When rock-salt magnesium oxide ((001) biaxial strain, ε = +1.6%) is calculated with PBE, the orientationally averaged effective hole mass (harmonic average) is 0.848 m_0. We ran PBEsol on SnS (Pnma) (-1.6% biaxial strain in the (010) plane) and found that its elastic strain energy is 2.599 meV per atom and its ⟨σ∥⟩ (tension positive) is -1.098 GPa. We ran r2SCAN0 on SnScGeSbSe5 (P3m1) ((0001) biaxial strain, ε∥ = +2%, ε⊥ = 0) and found that its calculated smallest direct gap is 1.714 eV. We ran LDA on demicheleite-(I) (BiSI) (Pnma) (-1.5% uniaxial strain along [100]) and found that its calculated smallest direct gap is 1.496 eV. Experimentally, unstrained BiSI (Pnma) has a smallest direct gap of 1.63 eV (room-temperature photoluminescence peak). We ran PBE on SnNbBa2O6 (P4/mmm) ((110) biaxial strain, ε = +1.6%) and found that its lattice constant a is 4.207 angstrom, its lattice constant c is 8.580 angstrom, its crystallographic density Dx is 6.370 g/cm³, its ⟨dNN⟩ is 2.231 angstrom, its min. Ba–1NN distance is 2.942 angstrom and its longest center-to-vertex distance in the Ba coordination polyhedron is 3.018 angstrom. We ran r2SCAN+rVV10 on litharge (lead(II) oxide) and found that its atomic volume is 19.9 Å³ per atom. Experiment gives it a volume of 19.64 Å³/atom (diffraction). When WNbZr2C4 (C2/m) (under uniaxial strain of +2.4% in the [100] direction, other dimensions fixed) is calculated with PBE, the D(E) averaged from about 0.2 eV below to about 0.2 eV above EF is 0.321 states/eV per atom. We ran SCAN on CuNaK3Cl6 (R-3m) (remark: doubtful: the average over energy may be far from the value at the Fermi level itself, and can even change the other way) and found that its degree of spin polarisation around EF is -98.09 %. We ran PBE on CoCuAl2 (P-6m2) and found that its lowest Γ-point phonon frequency excluding acoustic modes (imaginary reported as negative) is 110.1 cm-1. When CSi2 (C2/m) (-1.6% biaxial strain in the (100) plane) is calculated with MEAM (force field), the elastic strain energy is 5.150 meV per atom and the ⟨σ∥⟩ (tension positive) is -3.349 GPa. We ran GFN1-xTB (tight binding) on Al5InAs6 (P3m1) and found that its atomic volume is 22.4 Å³ per atom. We ran PBE+D3 on KB2C6 (Amm2) (ε_[010] = +1.5%, uniaxial) and found that its calculated band gap is 0.00 eV. We ran PBEsol on MoZrSe2Te2 (Cm) (ε_[001] = -1%, uniaxial) and found that its D(E) averaged from about 0.2 eV below to about 0.2 eV above EF is 0.528 states/eV per atom. We ran PBEsol on L11 NiCu (R-3m) (at 4.5 GPa) and found that its lowest Γ-point phonon frequency excluding acoustic modes (imaginary reported as negative) is 142.9 cm-1. We ran PET-OMat-S (machine-learned potential) on BiInCo3Ag (P-6m2) and found that its atomic volume is 16.5 Å³ per atom. When Al6P5As (R3) is calculated with SevenNet-0 (machine-learned potential), the ΔEf is -0.62 eV atom⁻¹. We ran PBE on a sheet of CuSnO2 (uniaxial strain εyy = +4.5%, y in-plane and ⊥ shortest lattice vector) and found that its elastic strain energy is 8.122 meV per atom and its uniaxial stress (tension positive) is 1.846 N/m. We ran r²SCAN on VSiC2 (P3m1) and found that its D(E) averaged from about 0.4 eV below to about 0.4 eV above EF is 0.307 states/eV per atom. We ran r2SCAN0 on Sn3HfS3Se5 (Pm) ((001) biaxial strain, ε = -1.5%) (remark: doubtful: the step to a band edge, which was taken from another method's bands, may not hold here) and found that its calculated smallest direct gap is 1.622 eV. We ran vdW-DF-C09 on barium aluminum tantalate (P4/mmm) ((100) biaxial strain, ε = +2%) and found that its orientationally averaged effective hole mass (harmonic average) is 1.371 m_0. We ran PBE on cubic barium titanate (Pm-3m) (fixed PbTiO3 cell) and found that its ⟨dNN⟩ is 2.148 angstrom and its avg. NN distance at the Ba site (12 neighbors) is 2.805 angstrom. We ran PBE on Hg2Mn2N (Cmmm) and found that its crystallographic density Dx is 9.680 g/cm³, its ⟨dNN⟩ is 2.339 angstrom, its lattice constant a is 5.771 angstrom, its unit-cell edge length b is 8.790 angstrom, its lattice constant c is 3.552 angstrom and its avg. NN distance at the Hg site (2 neighbors) is 2.629 angstrom. We ran LDA on CoCu (Fd-3m) and found that its D(E) averaged from about 0.4 eV below to about 0.4 eV above EF is 0.986 states/eV per atom, its degree of spin polarisation around EF is -62.10 % and its largest single-site spin moment (m_max) is 1.476 μ_B. We ran r²SCAN on SiGe5N8 (Pm) ((001) biaxial strain, ε = -1.5%) and found that its calculated band gap is 3.14 eV.